Simulation summary

OFR2 run on orpiment (As2S3) finished: calculated E_gap = 1.9 eV [experiment: band gap = 2.5 eV (monoclinic)]
HSE06+D3 run on calcite-type VBO3 (R-3c) finished: average volume per atom = 9 Å^3/atom [experiment: volume = 8.64 Å³/atom (diffraction)]
PBE0 run on AlCr2C MAX phase (No. 194) finished: site-resolved spin magnetic moment of Cr = 1.90 μ_B, site-resolved spin magnetic moment of C = 0.18 μ_B
revPBE+D3 run on Heusler GaTiCo2 finished: formation energy per atom = -0.6 eV/atom [experiment: formation enthalpy = -216.8 kJ/mol, or -0.5617 eV/atom (powder, 298 K, high-temperature direct synthesis calorimetry)]
BLYP run on Bi2Mg2Ca (No. 164) finished: calculated Eg (direct) = 0.48 eV
revPBE run on C14 Os2Y finished: formation energy per atom = -0.3 eV/atom [experiment: formation enthalpy = -74.4 kJ/mol (powder, direct synthesis calorimetry at 1473 K)]
rev-vdW-DF2 run on tetragonal Mn2B finished: lattice parameter a = 5.041 Å, lattice parameter c = 4.111 Å [experiment: a = 5.15, c = 4.21 Å (CuAl2 type (C16))]
r2SCAN0 run on InN finished: formation energy per atom = -0.1 eV/atom [experiment: formation enthalpy = -4.6 kcal/mol, or -0.0997 eV/atom (wurtzite, 298 K)]
HSE06 with spin-orbit coupling run on WNa3O4Cl (No. 129), structure from r2SCAN relaxation finished: calculated Eg (direct) = 6.30 eV
B3LYP run on InSmBa2Te5 (No. 36) (remark: 4f levels left out) finished: calculated Eg (direct) = 1.78 eV
AM05 run on wolframite-type MgWO4 (P2/c) finished: G (polycrystalline average) = 62.3 GPa, isotropic Young's modulus = 162 GPa, ν (polycrystalline) = 0.303, single-crystal elastic constant C11 = 212 GPa, single-crystal elastic constant C12 = 92.7 GPa, single-crystal elastic constant C13 = 94.8 GPa
r2SCANh run on hcp Cd (No. 194) finished: incompressibility = 53 GPa [experiment: bulk modulus = 46.7 GPa (298 K, isothermal)]
RPBE run on CuAu-I-type PtMn finished: average volume per atom = 15 Å^3/atom [experiment: volume = 14.66 Å³/atom (diffraction)]
optB88-vdW run on L12 AlZr3 finished: lattice parameter a = 4.370 Å [experiment: a = 4.372 Å (Cu3Au type)]
DFT-PBEsol run on garnet-type Al2Co3Si3O12 finished: site-resolved spin magnetic moment of Co = 2.53 μ_B
MACE-MPA-0 (a learned potential that was trained on PBE), at its own relaxed structure and not DFT's run on Li3Al2 (R-3m) finished: average volume per atom = 16 Å^3/atom
rVV10 run on wurtzite CdS (No. 186) finished: formation energy per atom = -0.7 eV/atom [experiment: formation enthalpy = -144 kJ/mol, or -0.746 eV/atom (298 K)]
SCAN run on spinel Cr2CdS4 (No. 227) finished: net spin moment = 0.9 μB/atom [experiment: saturation moment per atom = 0.8571 μB]
AM05 run on In2Te3 (Imm2) finished: average volume per atom = 36 Å^3/atom [experiment: In2Te3 (F-43m): volume = 35.18 Å³/atom (diffraction)]
DFT-HSE06 run on rhombohedral AlNdO3 finished: lattice parameter a = 5.328 Å, lattice parameter c = 12.883 Å [experiment: a = 5.322, c = 12.916 Å]
DFT (LDA) run on CaAlSiN3 (Cc) finished: formation energy per atom = -1.6 eV/atom
r2SCAN+D3 run on orthorhombic SnSe (No. 62) finished: total (electronic + ionic) dielectric constant = 29 [experiment: static permittivity = 45 (orthorhombic, distorted NaCl)]
r2SCAN+D3 run on 3R-CrCuO2 finished: lattice parameter a = 2.943 Å, lattice parameter c = 17.115 Å [experiment: a = 2.977, c = 17.111 Å (delafossite 3R, 300 K, hexagonal setting, powder XRD)]
PBE0 run on LuN (Fm-3m), on the r2SCAN structure finished: calculated E_gap = 1.5 eV [experiment: band gap = 1.55 eV (rock-salt)]
DD-RSH-CAM with spin-orbit coupling run on PbVO5SeF (No. 61), structure from r2SCAN relaxation finished: calculated Eg (direct) = 5.28 eV
DFT-r2SCAN run on Cu3KS2 (No. 12) finished: formation energy per atom = -0.6 eV/atom
DFT-HSE06 run on cubic SiAs2 finished: lattice parameter a = 6.021 Å [experiment: a = 6.023 Å (diffraction)]
B3LYP run on GaN finished: incompressibility = 183 GPa [experiment: bulk modulus = 188 GPa (hexagonal)]
revTPSS run on c-BP (remark: without LO-TO splitting) finished: highest phonon wavenumber at q = 0 (without LO–TO splitting) = 808 cm-1 [experiment: highest zone-centre phonon = 794 cm⁻¹ (zinc blende, 300 K, Raman scattering)]
LAK run on B2 TiNi (Pm-3m) finished: formation energy per atom = -0.3 eV/atom [experiment: formation enthalpy = -68 kJ/mol (B2)]
DFT-PBEsol run on KYTe2O6 (No. 62) finished: average volume per atom = 17 Å^3/atom [experiment: volume = 17.39 Å³/atom (298 K, diffraction)]
vdW-DF3-opt2 run on TlBiTe2 (R-3m) finished: average volume per atom = 35 Å^3/atom